DFT results

Q: What does r2SCAN give for Al replacing Ga (site 2 of 2) in Rb2LiGaF6 (space group R-3m, #166) (1 out of 4)?
A: The unit-cell edge length a is 5.830 angstrom, the c is 28.26 angstrom, the average nearest-neighbor distance at the 6-coordinate dopant site is 1.810 angstrom and the ΔV_atom/V_atom is -0.772 %.

Q: What does r2SCAN give for Al replacing Si in ordered Si0.5Ge0.5 (space group Pmmn, #59) (1 out of 16)?
A: The unit-cell edge length a is 3.901 angstrom, the b is 6.500 angstrom, the c is 6.795 angstrom, the average nearest-neighbor distance at the 4-coordinate dopant site is 2.444 angstrom and the ΔV_atom/V_atom is 0.795 %.

Q: What does r2SCAN give for Nb5B2P (space group I4/mcm, #140)?
A: The unit-cell edge length a is 6.205 angstrom and the c is 11.53 angstrom.

Q: What does r2SCAN give for Ru5Pt (space group P-62m, #189)?
A: The unit-cell edge length a is 4.707 angstrom and the c is 4.303 angstrom.

Task: estimate the r2SCAN result for Ge substituting for Ag in AgAlO2 (space group Pna21) (1 in 8).
Answer: unit-cell edge length a 5.531 angstrom, b 7.105 angstrom, c 5.191 angstrom, average nearest-neighbor distance at the 4-coordinate dopant site 2.256 angstrom and ΔV_atom/V_atom -0.048 %

Q: What does r2SCAN give for Ca2YAgSe4 (space group P2/m, #10)?
A: The unit-cell edge length a is 7.151 angstrom, the b is 4.163 angstrom and the c is 7.162 angstrom.

Task: estimate the HSE06+D3 result for ordered InSbSe0.5S0.5 (space group Pm, #6).
Answer: unit-cell edge length a 6.688 angstrom, b 4.022 angstrom, c 7.604 angstrom, theoretical density 4.972 g/cm^3, average nearest-neighbor distance ⟨dNN⟩ 2.639 angstrom and mean Se–neighbor distance (3 nearest neighbors) 2.642 angstrom

Q: What does r2SCAN give for Sr substituting for Ba in BaMg5Al2 (space group Immm) (25% Sr)?
A: The unit-cell edge length a is 4.577 angstrom, the b is 8.325 angstrom, the c is 10.92 angstrom, the average nearest-neighbor distance at the 4-coordinate dopant site is 3.506 angstrom and the ΔV_atom/V_atom is -0.931 %.

Q: What does r2SCAN give for L12 TaIr3 (space group Pm-3m, #221)?
A: The unit-cell edge length a is 3.905 angstrom.
In the lab, it shows a = 3.889 Å (diffraction).

Q: What does r2SCAN give for In3Se4 (space group C2/m, #12)?
A: The unit-cell edge length a is 14.61 angstrom, the b is 3.994 angstrom, the c is 6.878 angstrom, the theoretical density is 5.942 g/cm^3, the average nearest-neighbor distance ⟨dNN⟩ is 2.737 angstrom and the angle between the a and c axes of the conventional cell is 113.1 °.

Q: What does r2SCAN give for F replacing O (site 1 of 4) in pseudolyonsite (Cu3V2O8) (1 out of 16) (remark: not the ground state)?
A: The unit-cell edge length a is 6.279 angstrom, the b is 7.998 angstrom, the c is 6.487 angstrom, the average nearest-neighbor distance at the 3-coordinate dopant site is 2.094 angstrom and the ΔV_atom/V_atom is 2.541 %.

Task: estimate the r2SCAN result for vanadium replacing Zn (site 2 of 3) in Zn3Mo2O9 (space group P21/m, #11) (1 out of 6).
Answer: unit-cell edge length a 7.777 angstrom, b 7.066 angstrom, c 8.560 angstrom, average nearest-neighbor distance at the 5-coordinate dopant site 2.012 angstrom and ΔV_atom/V_atom 0.910 %

Task: estimate the r2SCAN result for I replacing Se (site 1 of 6) in ordered CdSe0.75Te0.25 (space group P3m1, #156) (1 out of 18).
Answer: unit-cell edge length a 4.455 angstrom, c 28.85 angstrom, average nearest-neighbor distance at the 4-coordinate dopant site 3.067 angstrom and ΔV_atom/V_atom 1.968 %

Q: What does r2SCAN give for Hf replacing Cu in chalcopyrite CuGaTe2 (1 out of 8)?
A: The unit-cell edge length a is 6.094 angstrom, the c is 12.19 angstrom, the average nearest-neighbor distance at the 4-coordinate dopant site is 2.740 angstrom and the ΔV_atom/V_atom is 3.539 %.

Task: estimate the r²SCAN+D3(BJ) result for TiBi (space group P4/nmm).
Answer: unit-cell edge length a 3.511 angstrom, c 7.772 angstrom, theoretical density 8.904 g/cm^3, average nearest-neighbor distance ⟨dNN⟩ 2.896 angstrom and mean interlayer distance 7.772 angstrom

Q: What does PBEsol give for MnFe5Ni (space group I4mm, #107) (remark: doubtful)?
A: The unit-cell edge length a is 2.426 angstrom, the c is 25.47 angstrom, the theoretical density is 8.704 g/cm^3, the average nearest-neighbor distance ⟨dNN⟩ is 2.425 angstrom and the mean Ni–neighbor distance (12 nearest neighbors) is 2.462 angstrom.

Q: What does r2SCAN give for Nb replacing Hf in ordered Hf0.5Zr0.5N (space group P-6m2, #187) (1 out of 9)?
A: The unit-cell edge length a is 3.155 angstrom, the c is 5.464 angstrom, the average nearest-neighbor distance at the 6-coordinate dopant site is 2.255 angstrom and the ΔV_atom/V_atom is -0.508 %.

Q: What does r2SCAN give for Sn replacing Te in stannite Cu2HgSiTe4 (1 out of 16)?
A: The unit-cell edge length a is 6.133 angstrom, the c is 11.93 angstrom, the average nearest-neighbor distance at the 4-coordinate dopant site is 2.632 angstrom and the ΔV_atom/V_atom is 0.105 %.

Q: What does r2SCAN give for Mo replacing Cr (3-fold site) in Cr23C6 (space group Fm-3m, #225) (1 out of 23)?
A: The unit-cell edge length a is 10.54 angstrom, the average nearest-neighbor distance at the 3-coordinate dopant site is 2.162 angstrom and the ΔV_atom/V_atom is 1.754 %.

Task: estimate the PBEsol result for Zr replacing Am in RbAmCO5 (space group P63/mmc, #194) (16.7% Zr substitution).
Answer: unit-cell edge length a 5.027 angstrom, c 11.14 angstrom, average nearest-neighbor distance at the 2-coordinate dopant site 1.935 angstrom and ΔV_atom/V_atom 1.251 %

Task: estimate the r2SCAN result for Si replacing In in HfPdAgIn (space group F-43m, #216) (1 out of 8).
Answer: unit-cell edge length a 6.603 angstrom, average nearest-neighbor distance at the 8-coordinate dopant site 2.725 angstrom and ΔV_atom/V_atom -1.026 %

Q: What does r2SCAN give for Zn6S5Te (space group C2, #5)?
A: The unit-cell edge length a is 12.31 angstrom, the b is 5.506 angstrom and the c is 7.798 angstrom.

Task: estimate the PBEsol result for KBr3 (space group P-1, #2).
Answer: unit-cell edge length a 6.513 angstrom, b 6.705 angstrom, c 8.148 angstrom, theoretical density 3.083 g/cm^3, average nearest-neighbor distance ⟨dNN⟩ 2.739 angstrom and minimum nearest-neighbour distance 2.559 angstrom

Q: What does r²SCAN+D3(BJ) give for Cl substituting for O (3-fold site) in orthorhombic CuGeO3 (space group Pmma) (1 in 24) (remark: not the ground state)?
A: The unit-cell edge length a is 8.352 angstrom, the b is 2.944 angstrom, the c is 4.921 angstrom, the average nearest-neighbor distance at the 3-coordinate dopant site is 2.420 angstrom and the ΔV_atom/V_atom is 3.091 %.